Computed values

Cu7Ni in Fm-3m, -1% biaxial strain in the (001) plane | GGA-PBEsol | mean atomic volume: 11 A^3/atom
w-BN in P63mc, -0.75% biaxial strain in the (0001) plane | PET-OMAD-S (machine-learned potential) | mean atomic volume: 6 A^3/atom [experimental value: unstrained BN (F-43m): volume = 5.91 Å³/atom (diffraction)]
LuCsS2O8 in C2/m, +0.5% biaxial strain in the (100) plane | PBE+D3(BJ) | mean atomic volume: 18 A^3/atom
SnZrCa2O6 in P4/mmm, at 5 GPa | GGA-PBE | mean atomic volume: 13 A^3/atom